First-principles data

With r2SCAN, we obtain for PdNi (space group Fd-3m, cubic) a density ρ of 10.64 g/cm3, an energy above the lowest-energy combination of other phases of 33 meV atom⁻¹, a cohesive energy Ec of 4.34 eV atom⁻¹ and a density of states at the Fermi energy of 1.00 per eV per atom.
With r2SCAN, we obtain for zinc-blende GaAs (space group F-43m) a density ρ of 5.27 g/cm3, an energy above the lowest-energy combination of other phases of -450 meV atom⁻¹ and a cohesive energy Ec of 3.30 eV atom⁻¹. In experiments on it, the density is 5.31 g/cm³ (cubic, 298 K) and the cohesive energy is 3.34 eV per atom (with the zero-point energy taken out).
Calculations on Al7Si28BC28N8 (space group P3m1, trigonal) with HSE06 yield a density ρ of 3.25 g/cm3 and an energy above the lowest-energy combination of other phases of 37 meV atom⁻¹.
Calculations on In2BaTe4 (space group Cccm, orthorhombic) with r2SCAN+rVV10 yield a density ρ of 5.51 g/cm3, an energy above the lowest-energy combination of other phases of -56 meV atom⁻¹ and a cohesive energy Ec of 3.46 eV atom⁻¹.
Calculations on BaTi3Sb4 (space group Fmmm) with r2SCAN+rVV10 yield a density ρ of 6.51 g/cm3, an energy above the lowest-energy combination of other phases of -47 meV atom⁻¹, a cohesive energy Ec of 4.31 eV atom⁻¹ and a density of states at the Fermi energy of 0.34 per eV per atom.
Calculations on AgMo2P3O12 (space group C2/c, monoclinic) with r2SCAN+rVV10 yield a density ρ of 4.03 g/cm3, an energy above the lowest-energy combination of other phases of 39 meV atom⁻¹ and a cohesive energy Ec of 5.43 eV atom⁻¹.
Calculations on Ba2Nb2O7 (space group Cmc21) with r2SCAN+rVV10 yield a density ρ of 5.92 g/cm3, an energy above the lowest-energy combination of other phases of 17 meV atom⁻¹ and a cohesive energy Ec of 6.66 eV atom⁻¹.
Calculations on Pd17La2Sr5 (space group P3m1, trigonal) with r2SCAN yield a density ρ of 8.87 g/cm3, an energy above the lowest-energy combination of other phases of 18 meV atom⁻¹, a cohesive energy Ec of 4.28 eV atom⁻¹ and a density of states at the Fermi energy of 0.35 per eV per atom.
Calculations on Pb3Pd5 (space group Pmma, orthorhombic) with r2SCAN yield a density ρ of 12.60 g/cm3, an energy above the lowest-energy combination of other phases of 26 meV atom⁻¹, a cohesive energy Ec of 3.90 eV atom⁻¹ and a density of states at the Fermi energy of 0.49 per eV per atom.
With r2SCAN, we obtain for Ni2SiAs (space group P21/c, monoclinic) a density ρ of 6.96 g/cm3, an energy above the lowest-energy combination of other phases of 86 meV atom⁻¹, a cohesive energy Ec of 4.55 eV atom⁻¹ and a density of states at the Fermi energy of 0.40 per eV per atom.
With PBEsol, we obtain for Sc4Pt3PdO14 (space group R-3m, rhombohedral) a density ρ of 7.71 g/cm3 and an energy above the lowest-energy combination of other phases of -2 meV atom⁻¹.
Calculations on CaCu2O4 (space group I41/a) with r2SCAN yield a density ρ of 5.02 g/cm3, an energy above the lowest-energy combination of other phases of -76 meV atom⁻¹ and a cohesive energy Ec of 4.54 eV atom⁻¹.
With r2SCAN+rVV10, we obtain for Ni8PtGa18S36 (space group C2/m) a density ρ of 4.15 g/cm3, an energy above the lowest-energy combination of other phases of 24 meV atom⁻¹ and a cohesive energy Ec of 4.07 eV atom⁻¹.
With r2SCAN, we obtain for Mg2Ti2N (space group P-3m1) a density ρ of 3.29 g/cm3, a cohesive energy Ec of 4.34 eV atom⁻¹ and a density of states at the Fermi energy of 0.52 per eV per atom.
With r2SCAN+rVV10, we obtain for Nd2As3Se2 (space group C2/m, monoclinic) a density ρ of 6.61 g/cm3, an energy above the lowest-energy combination of other phases of 82 meV atom⁻¹ and a density of states at the Fermi energy of 0.18 per eV per atom.
Calculations on WTiC2 (space group R3m, rhombohedral) with r2SCAN yield a density ρ of 10.32 g/cm3, an energy above the lowest-energy combination of other phases of 38 meV atom⁻¹, a cohesive energy Ec of 7.54 eV atom⁻¹ and a density of states at the Fermi energy of 0.04 per eV per atom.
Calculations on AlRuTi2 (space group Fm-3m, cubic) with r2SCAN yield a density ρ of 6.14 g/cm3, a cohesive energy Ec of 5.30 eV atom⁻¹ and a density of states at the Fermi energy of 0.944 per eV per atom.
With r2SCAN+rVV10, we obtain for InNb8Hf4Si12Sb8Te4 (space group Cmmm, orthorhombic) a density ρ of 7.61 g/cm3, an energy above the lowest-energy combination of other phases of 38 meV atom⁻¹, a cohesive energy Ec of 5.26 eV atom⁻¹ and a density of states at the Fermi energy of 0.24 per eV per atom.
With r2SCAN, we obtain for TiTaGe4 (space group F222) a density ρ of 8.96 g/cm3, an energy above the lowest-energy combination of other phases of 61 meV atom⁻¹ and a density of states at the Fermi energy of 0.33 per eV per atom.
With r2SCAN, we obtain for Hg2CaO2 (space group C2/m, monoclinic) a density ρ of 8.34 g/cm3 and a cohesive energy Ec of 3.25 eV atom⁻¹.
Calculations on InBrCl2 (space group C2/m) with r2SCAN+rVV10 yield a density ρ of 3.96 g/cm3, an energy above the lowest-energy combination of other phases of 0 meV atom⁻¹ and a cohesive energy Ec of 2.97 eV atom⁻¹.
Calculations on ThHf2O6 (space group C2/m) with r2SCAN yield a density ρ of 8.69 g/cm3, an energy above the lowest-energy combination of other phases of 62 meV atom⁻¹ and a cohesive energy Ec of 7.84 eV atom⁻¹.
With r2SCAN+rVV10, we obtain for BiLa4Se3 (space group Pmmm, orthorhombic) a density ρ of 6.88 g/cm3, an energy above the lowest-energy combination of other phases of 36 meV atom⁻¹, a cohesive energy Ec of 5.44 eV atom⁻¹ and a density of states at the Fermi energy of 0.56 per eV per atom.
Calculations on Be16Ni30CsAs2 (space group P4/mmm, tetragonal) with r2SCAN yield a density ρ of 7.13 g/cm3, an energy above the lowest-energy combination of other phases of 28 meV atom⁻¹, a cohesive energy Ec of 4.54 eV atom⁻¹ and a density of states at the Fermi energy of 0.77 per eV per atom.
With r2SCAN+U+rVV10, we obtain for alpha-CuN2O6 a density ρ of 2.79 g/cm3 and an energy above the lowest-energy combination of other phases of -74 meV atom⁻¹.
Calculations on Ga2CuCa3P3S (space group R-3m, rhombohedral) with r2SCAN yield a density ρ of 3.60 g/cm3, an energy above the lowest-energy combination of other phases of 13 meV atom⁻¹, a cohesive energy Ec of 4.08 eV atom⁻¹ and a density of states at the Fermi energy of 0.03 per eV per atom.
With r2SCAN+rVV10, we obtain for CsNi4Rh4Zn2As4 (space group P4/mmm) a density ρ of 8.09 g/cm3, an energy above the lowest-energy combination of other phases of 99 meV atom⁻¹, a cohesive energy Ec of 4.34 eV atom⁻¹ and a density of states at the Fermi energy of 0.43 per eV per atom.
With r2SCAN+rVV10, we obtain for Na2Ba2HgPo2Te (space group R-3m) a density ρ of 6.13 g/cm3, an energy above the lowest-energy combination of other phases of 34 meV atom⁻¹ and a cohesive energy Ec of 3.17 eV atom⁻¹.
With r2SCAN, we obtain for Al9Nb2Zr4Mg2Sc2 (space group P-6m2, hexagonal) a density ρ of 4.41 g/cm3, an energy above the lowest-energy combination of other phases of 29 meV atom⁻¹, a cohesive energy Ec of 4.62 eV atom⁻¹ and a density of states at the Fermi energy of 0.45 per eV per atom.
With r2SCAN, we obtain for NiAs-type MnSb (space group P63/mmc, hexagonal) a density ρ of 6.79 g/cm3, an energy above the lowest-energy combination of other phases of -22 meV atom⁻¹, a cohesive energy Ec of 3.12 eV atom⁻¹ and a density of states at the Fermi energy of 0.41 per eV per atom. Measurements on it find a density of 6.9 g/cm³.
Calculations on siliceous ferrierite (SiO2) (space group Immm, orthorhombic) with r2SCAN yield a density ρ of 1.77 g/cm3, an energy above the lowest-energy combination of other phases of 19 meV atom⁻¹ and a cohesive energy Ec of 6.45 eV atom⁻¹. As measured, SiO2 (hexagonal) has a density of 2650 kg/m³, or 2.65 g/cm³ (298 K). As measured, SiO2 (α-quartz, P3221) has a cohesive energy of 1859 kJ/mol (298 K, enthalpy of atomisation from thermochemical data).
Calculations on Al2Ni3La (space group P4/nmm, tetragonal) with r2SCAN yield a density ρ of 5.97 g/cm3, a cohesive energy Ec of 4.58 eV atom⁻¹ and a density of states at the Fermi energy of 0.608 per eV per atom.